[rVV10] GeSc2SeTe3, sheet: nearest-neighbor distance averaged over all atoms = 2.828 angstrom, distance between the outermost atomic planes = 11.05 angstrom, lattice parameter along the a axis = 4.074 angstrom, average Sc-site bond length (6 nearest neighbors) = 2.948 angstrom
[DFT-LDA] AlGaCu2Se4 (space group No. 82) (remark: doubtful: it includes the strain energy of another functional's geometry): formation energy per atom = -0.5 eV/atom
[DFT (PBEsol)] V2TiHfO8 (space group No. 6), (010)-plane biaxial strain: +1.6% (remark: doubtful: the gap is so narrow that the bands may be crossed or inverted): calculated energy band gap = 0.1 eV
[DFT (PBEsol)] MoAg (space group Cmmm), -1.6% biaxial strain in the (001) plane: density of states within about 0.2 eV of the Fermi energy = 0.626 states/eV per atom, average v_F = 6.025 10⁵ m/s, ΔE vs. the undeformed cell = 11.33 meV per atom, average in-plane normal stress (+ tensile, − compressive) = -7.346 GPa
[MACE-MPA-0 (machine-learned potential)] TiBiFe2O6 (space group R3) (remark: not the ground state): Voigt–Reuss–Hill shear modulus = 32.46 GPa, VRH-averaged elastic modulus E = 89.57 GPa, elastic tensor component C11 = 201.7 GPa, elastic tensor component C12 = 105.6 GPa, elastic tensor component C13 = 88.52 GPa, elastic tensor component C33 = 160.1 GPa
[MACE-MPA-0 (machine-learned potential)] RbTe2O6 (space group No. 227): formation energy per atom = -1.4 eV/atom
[DFT (r2SCAN)] ordered Mg0.5Zn0.5O (space group No. 156), ε_biax = -3% in the (10-10) plane, all other strains zero (remark: without LO-TO splitting): top zone-centre optical mode = 713 cm^-1
[DFT (PBEsol)] NiAl2 (space group P-3m1): formation energy per atom = -0.3 eV/atom
[PBE+D3] AlGa2As2Sb (space group No. 119) (remark: doubtful: it includes the strain energy of another functional's geometry): formation energy per atom = -0.3 eV/atom
[DFT (PBEsol)] MoW2O9 (space group No. 65): lattice parameter along the a axis = 7.384 angstrom, b-axis length = 12.77 angstrom, unit-cell edge length c = 3.793 angstrom, crystal density = 5.641 g cm⁻³, nearest-neighbor distance averaged over all atoms = 1.897 angstrom
[PET-OMat-S (machine-learned potential)] NiPt2CoSi4 (space group No. 6), +1% uniaxial strain parallel to [001]: V/N = 14 A^3/atom
[GFN1-xTB (tight binding)] Ga3PAs2 (space group P3m1), +1.5% biaxial strain in the (0001) plane: ΔE vs. the undeformed cell = 4.010 meV per atom, average in-plane normal stress (+ tensile, − compressive) = 1.799 GPa
[PBE+D3(BJ)] Zn2MgCdTe4 (space group No. 25): V/N = 32 A^3/atom
[DFT (PBEsol)] YbCa (space group No. 59): B_0 = 17 GPa
[DFT-LDA] 1T-PdTe2, (0001)-plane biaxial strain: +1%: calculated energy band gap = 0.0 eV; vs measured: unstrained PdTe2 (P-3m1): band gap 0 eV (a metal, no gap)
[DFT-LDA] ZrVS2Se2 (space group No. 156): density of states within about 0.2 eV of the Fermi energy = 0.393 states/eV per atom, spin polarization near the Fermi level = 50.78 %, maximum site-projected spin moment = 1.008 Bohr magnetons